Computed values

rhombohedral Mg3Al2O6 [R3m, rhombohedral], in the unit cell of Mg3Ga2O6 by DFT (r2SCAN) -> minimum optical phonon frequency ω_min at the Γ point (imaginary modes negative) 88.57 cm^-1, mean electronic dielectric constant ε_∞ 2.989, n_avg (long-wavelength limit, mean over directions) 1.729, extraordinary minus ordinary refractive index -0.031
TaV4Mo3 [P4/mmm] by DFT (r2SCAN) -> DOS near E_F (about ±0.2 eV) 1.053 states/eV per atom
Bi3SbSe2Te4 [R3m], -1.5% uniaxial strain along [1-100] by r²SCAN+D3(BJ) -> minimum optical phonon frequency ω_min at the Γ point (imaginary modes negative) 15.80 cm^-1
rhombohedral MgBe2Zn2Se5 [R3m, rhombohedral] by GW (G₀W₀@r²SCAN) -> calculated band gap 3.47 eV
tetragonal La2GaSi2 [P4/mbm, tetragonal] by PET-OMat-S (machine-learned potential) -> compression modulus 56 GPa
monoclinic Ti2Pt2S7Te [Cm, monoclinic] by r²SCAN+D3(BJ) -> atomic volume 19.9 Å³/atom
Pb2AlTaO6 [Fm-3m] by MACE-MPA-0 (machine-learned potential) -> ΔH_f -2.36 eV atom⁻¹
RbNaZrF6 [P312] by SCAN -> electron band mass 1.73 m_e
orthorhombic ordered ScSi0.5Ge0.5 [Amm2, orthorhombic], strained +1.12% in shear between [010] and [001] by DFT (LDA) -> DOS near E_F (about ±0.2 eV) 0.531 states/eV per atom, average Fermi velocity 4.207 10⁵ m/s
tetragonal Sc3AgGa2 [P4/mmm, tetragonal] by optPBE-vdW (remark: without LO-TO splitting) -> top zone-centre optical mode 211 cm^-1
MgAg3B [P63/mmc] by PET-OMAD-S (machine-learned potential) -> ΔH_f 0.23 eV atom⁻¹
trigonal Ba3Mg2Cu2As4 [P-3m1, trigonal] by TASK -> electron band mass 0.74 m_e
monoclinic ScBiS2 [C2/c, monoclinic], -2.4% axial strain along [010] at fixed cross-section by MACE-MPA-0 (machine-learned potential) -> minimum optical phonon frequency ω_min at the Γ point (imaginary modes negative) 36.93 cm^-1
BaVPO6 [P312] by r²SCAN+D3(BJ) -> atomic volume 12.8 Å³/atom; vs experimental value: BaVPO6 (P21/c): volume 13.70 Å³/atom (diffraction)
tetragonal AgYPd2 [P4/mmm, tetragonal] by DFT (r2SCAN) -> density ρ 9.209 g/cm^3, ⟨d_NN⟩ 2.883 Å, a 3.517 Å, unit-cell parameter c 5.971 Å, mean bond length between the Ag site and its 8 nearest neighbours 2.870 Å
tetragonal Cs4RbCuO2S [P4/mmm, tetragonal] by DFT (r2SCAN) -> electron band mass 0.59 m_e
monoclinic Al4SiGe3P4 [Cm, monoclinic] by DFT (r2SCAN) -> average distance between Si and its 4 nearest neighbours 2.411 Å, average distance between Ge and its 4 nearest neighbours 2.409 Å
LuSeF [P-6m2] by DFT-PBEsol -> relative energy vs. the P4/nmm polymorph 14.71 meV atom⁻¹
orthorhombic Ti2WSi6 [C222, orthorhombic] by DFT-PBEsol -> atomic volume 13.6 Å³/atom
rhombohedral nickel stannate [R-3, rhombohedral] by PBEsol+SOC -> calculated band gap 0.86 eV
TaNiTi2 [P4/mmm] by HISS -> atomic volume 15.4 Å³/atom
TaWMoP3 [R3] by MS-PBEl -> DOS near E_F (about ±0.2 eV) 0.478 states/eV per atom
rhombohedral AuCrS2 [R-3m, rhombohedral], biaxially strained by +1% in the (10-10) plane by hybrid DFT (HSE06) -> atomic volume 19.6 Å³/atom; vs experimental value: unstrained AuCrS2 (R3m): volume 18.78 Å³/atom (diffraction)
Ta5V2 [R-3m] by DFT (r2SCAN) -> atomic volume 16.7 Å³/atom